Calculations on RbAuH2S2 (space group Pm) with GW (G0W0@PBE) yield a calculated minimum direct energy gap of 2.512 eV.
With PBE0@PBE, we obtain for SrCaHf2O6 (space group I-42m) a calculated minimum direct energy gap of 6.757 eV.
Calculations on cesium hexafluorobromate(V) (space group R-3m) (+1.5% strain applied along the [0001] axis) with vdW-DF3-opt1 yield a calculated minimum direct energy gap of 4.159 eV.
Calculations on cubic monocalcium silicate perovskite (space group Pm-3m) (-2.25% equibiaxial strain in (001), other strain components zero) with r2SCANh yield a calculated minimum direct energy gap of 7.668 eV, a strain energy of 18.72 meV atom⁻¹ and a ⟨σ_∥⟩ (tension positive) of -14.87 GPa.
With GW (G0W0@LDA), we obtain for W2S2SeTe (space group P3m1) ((0001)-plane biaxial strain: -1%) a calculated minimum direct energy gap of 1.791 eV.
Calculations on Bi2GeO5 (space group Cmc2_1) ((001)-plane biaxial strain: +3%) with HSE06 yield a calculated minimum direct energy gap of 3.830 eV. In experiments on Bi2GeO5 (orthorhombic, Cmc21), the optical gap is 3.35 eV (powder, nanostructure, from absorption edge near 370 nm, nanosheet microflowers, UV-vis diffuse reflectance).
Calculations on C20H8N2S4 (space group P2_1) (external pressure of 1.5 GPa) with HSE12 yield a calculated minimum direct energy gap of 2.552 eV.
Calculations on sodium cyanide (space group R3m) with BEEF-vdW yield a calculated minimum direct energy gap of 5.702 eV.
Calculations on Mg2Pb3SnS6 (space group P3m1) with HSE06 (remark: doubtful) yield a calculated minimum direct energy gap of 0.904 eV.
Calculations on BAl2N2As (space group P3m1) with HSE06 yield a calculated minimum direct energy gap of 1.370 eV and a harmonic mean of the directional hole effective masses of 0.317 mₑ.
With HSE06, we obtain for CsKNa2Cd4P4 (space group I4mm) a calculated minimum direct energy gap of 0.825 eV.
Calculations on Cd2Zn5S7 (space group R3m) with HSE06 yield a calculated minimum direct energy gap of 2.639 eV.
Calculations on InAl3BAs5 (space group Cm) with vdW-DF3-opt1 yield a calculated minimum direct energy gap of 0.815 eV.
Calculations on InSiTe3 (space group C2/m) with GW (G0W0@r2SCAN) yield a calculated minimum direct energy gap of 1.240 eV.
Calculations on tungsten(IV) selenide (space group P-6m2) (+3.6% [11-20]/[1-100] shear strain) with HSE06 yield a calculated minimum direct energy gap of 1.971 eV. As measured, unstrained WSe2 (P63/mmc) has a smallest direct gap of 1.62 eV (300 K, piezoreflectance).
Calculations on ZrSnSe2S2 (space group P-4) (+2.4% equibiaxial strain in (110), other strain components zero) with HSE06@PBE yield a calculated minimum direct energy gap of 2.040 eV.
With r²SCAN, we obtain for BaSrHgP2 (space group Cmc2_1) a calculated minimum direct energy gap of 0.688 eV.
Calculations on CBr3F3Ge (space group C2/m) (external pressure of 4 GPa) with HSE06+D3 yield a calculated minimum direct energy gap of 4.631 eV.
With HSE06, we obtain for GeBr2 (space group P63mc) a calculated minimum direct energy gap of 2.942 eV and a harmonic mean of the directional hole effective masses of 1.599 mₑ.
With r²SCAN, we obtain for Pb5S2SeTe2 (space group I4mm) (remark: doubtful: the cells may differ in a second way, such as a distortion that only some of them made, so their differences needn't come from the stated change) a calculated minimum direct energy gap of 0.913 eV.
Calculations on C4H8N2S2 (space group C2/c) with HISS yield a calculated minimum direct energy gap of 5.859 eV and a harmonic mean of the directional hole effective masses of 3.789 mₑ.
Calculations on Lu3CuO6 (space group P-1) with r2SCAN+D3(BJ) yield a calculated minimum direct energy gap of 0.984 eV.
Calculations on ordered Ba0.5Sr0.5O2 (space group C2/m) (external pressure of 8 GPa) with PBEsol yield a calculated minimum direct energy gap of 2.357 eV.
Calculations on AgS2TaO7 (space group Cmcm) with DD-r2SCANH yield a calculated minimum direct energy gap of 4.488 eV and a median optical excitation energy of 10.47 eV.
Calculations on C4H4N8 (space group P21/c) with DD-RSH-CAM yield a calculated minimum direct energy gap of 4.788 eV.
With HISS, we obtain for C20H16 (space group P-1) (at 3 GPa) a calculated minimum direct energy gap of 3.909 eV and a harmonic mean of the directional hole effective masses of 2.165 mₑ.
With PBE0, we obtain for montroydite (HgO) (space group Pnma) a calculated minimum direct energy gap of 3.326 eV.
With PBEsol, we obtain for NaRhSe2 (space group R-3m) a calculated minimum direct energy gap of 0.681 eV.
Calculations on MgNa2SnSe4 (space group I-4) with HSE06 (remark: doubtful: it relaxed to a cell whose proportions differ from the given one's by over 8%) yield a calculated minimum direct energy gap of 2.767 eV, a harmonic mean of the directional hole effective masses of 0.647 mₑ, a modulus of rigidity (Hill average) of 8.20 GPa, a Hill-averaged Young's modulus of 22.20 GPa, an elastic stiffness c11 of 46.86 GPa and an elastic stiffness c12 of 22.15 GPa.
With HSE06+D3(BJ), we obtain for alpha-Bi2SeO5 a calculated minimum direct energy gap of 4.134 eV.
Calculations on Zr2N2BrI (space group Pmm2) with B1WC yield a calculated minimum direct energy gap of 2.374 eV.
With HSE06, we obtain for Mg2HgZnS4 (space group Cm) ((010)-plane biaxial strain: -1.5%) a calculated minimum direct energy gap of 2.538 eV, a median optical excitation energy of 7.534 eV, a strain energy of 3.465 meV atom⁻¹ and a ⟨σ_∥⟩ (tension positive) of -1.560 GPa.